Crystal; Space group; System; experimental value; Theory; Remark; Result
Ge5 Si4 Sn1; Cm; -; -; LDA; -; E_form 0.04 eV per atom
CuAgI2; P-4m2; -; -; MS2; -; E_form -0.17 eV per atom
Pb4Sn3Te7; C2/m; +3% uniaxial strain along [100]; -; PBE; -; "longest Te–neighbour distance in the first coordination sphere 3.365 Å; average transverse strain -0.378 %"
Mg1 O4 Zn3; P3m1; biaxially strained by +1.6% in the (0001) plane; -; rigid-ion Morse (force field); -; "strain energy per atom 2.842 meV/atom; mean in-plane normal stress in the tension-positive convention 2.281 GPa"
Hf1 N2 W1; P-3m1; -; -; r2SCAN; -; V/N 10.9 Å3/atom
Ge2SSe; Amm2; -; Ge2SSe (alloy, Pnma): band gap 1.38 eV (polarised absorption and photoreflectance); LDA; doubtful: the gap is so narrow that the bands may be crossed or inverted; calculated energy gap 0.11 eV
HfO2; P42/nmc; +4.5% biaxial strain in the (001) plane; -; PBEsol; doubtful; "orientationally averaged effective hole mass (harmonic average) 1.253 m_e; strain energy per atom 76.29 meV/atom"
Ge4 S1 Se2 Te1; Pm; ε_[100] = +0.75%, uniaxial; -; r2SCAN+rVV10; -; "cell parameter a 4.604 Å; unit-cell edge length b 3.839 Å; c-axis length 11.03 Å; mass density 5.179 g cm⁻³; average nearest-neighbour interatomic distance 2.527 Å; d_min(Se–first shell) 2.553 Å"